With DFT-HSE06, we obtain for Ru2IrNb3 (P4/mmm) a calculated band gap of 0.0 eV.

Calculations on ordered Rb2Se0.5Te0.5 (R-3m) (biaxially strained by -2.4% in the (11-20) plane) with DFT-HSE06 yield a calculated band gap of 2.6 eV.

With DFT-HSE06, we obtain for Tl2HSBr (P21/m) (+2% uniaxial strain along [100], other dimensions held) a calculated band gap of 2.5 eV.

With LAK, we obtain for ordered Sr0.25Ca0.75S (R-3m) a calculated band gap of 3.1 eV.

With rSCAN, we obtain for TiSe2 (Pbcn) a calculated band gap of 0.2 eV. Experimentally, TiSe2 (1T, normal state (1x1x1), P-3m1) has a band gap of 0.08 eV (300 K, ARPES).

Calculations on NiRuGe (P4/nmm) with DFT-HSE06 yield a calculated band gap of 0.0 eV.

Calculations on CdBeSe2 (Pna2_1) with r2SCAN+D3(BJ) yield a calculated band gap of 2.4 eV.

With sX-LDA, we obtain for BiIn4Sb3 (I4mm) (at 1.5 GPa) a calculated band gap of 0.0 eV.

Calculations on TiIn2O5 (Cmcm) with HISS yield a calculated band gap of 5.1 eV.

With DFT-r2SCAN, we obtain for BaYAgSSe2 (Cmcm) a calculated band gap of 1.7 eV.

With vdW-DF3-opt1, we obtain for Hf3TiCN3 (Amm2) a calculated band gap of 0.0 eV.

With DFT-PBEsol, we obtain for Ag2GeSSe2 (Cmc2_1) a calculated band gap of 0.0 eV.